Simulation summary

revPBE predicts that Os(10-11) surface [P63/mmc] (12.5 Å film) has a computed electronic band gap of 0.00 eV. In experiments on bulk Os (P63/mmc), the band gap is 0 eV (a metal, no gap).